Calculated properties

Task: estimate the DFT-PBEsol result for a (100) slab of HfTiO4 (hafnium titanate) (C2/m, monoclinic) (5.1 Å film).
Answer: calculated lowest direct band-gap energy E_dir 2.946 eV

Q: What does DFT-r2SCAN give for a Ge1 S1 Sn1 Te1(11-20) slab (R3m, rhombohedral) (4.2 Å film)?
A: The calculated lowest direct band-gap energy E_dir is 1.514 eV.

Task: estimate the revPBE result for the (010) surface of HfSnO4 (P21/m) (6.9 Å film).
Answer: calculated lowest direct band-gap energy E_dir 2.911 eV

Q: What does HSE06@PBE give for a Nb1 O5 Ta1(010) slab (Cm, monoclinic) (9.6 Å film)?
A: The calculated lowest direct band-gap energy E_dir is 4.210 eV.

Q: What does RPBE give for a (100) slab of rutile (titanium dioxide) (4.6 Å film)?
A: The calculated lowest direct band-gap energy E_dir is 3.274 eV.
As measured, bulk TiO2 (rutile, P42/mnm) has a smallest direct gap of 3.2 eV.

Task: estimate the revPBE result for an Al2 Ga3 P5(11-20) slab (R3m, rhombohedral) (7.8 Å film).
Answer: calculated lowest direct band-gap energy E_dir 1.681 eV

Q: What does HSE06@PBE give for a (11-20) film of KBiS2 (potassium bismuth sulfide) (about 10 Å thick, with Rb for the outermost K)?
A: The calculated lowest direct band-gap energy E_dir is 1.865 eV.

Q: What does DFT-PBEsol give for wurtzite InP (P63mc)?
A: The calculated lowest direct band-gap energy E_dir is 0.442 eV.
Experimentally, InP (P63mc) has a band gap of 1.42 eV (nanostructure, 300 K, photoluminescence).

Task: estimate the DFT-PBEsol result for a (101) slab of SrFe2As2 (Sr-122) (I4/mmm, tetragonal) (3.7 Å film).
Answer: calculated lowest direct band-gap energy E_dir 0.287 eV

Task: estimate the SCAN result for a (10-10) slab of AlN (aluminum nitride) (10.8 Å film).
Answer: calculated lowest direct band-gap energy E_dir 3.176 eV
Experiment gives bulk AlN (adamantine, P63mc) a band gap of 6.2 eV (300 K).

Task: estimate the DFT-r2SCAN result for a Ga3 In1 N4(010) slab (Cm, monoclinic) (6.6 Å film).
Answer: calculated lowest direct band-gap energy E_dir 1.514 eV
As measured, Ga3 In1 N4 (alloy, P63mc) has a band gap of 2.55 eV (film, 105 nm, 295 K, optical transmission).

Task: estimate the DFT-HSE06 result for a Cd1 Te2 Zn1(110) slab (I-42d, tetragonal) (8.9 Å film).
Answer: calculated lowest direct band-gap energy E_dir 2.478 eV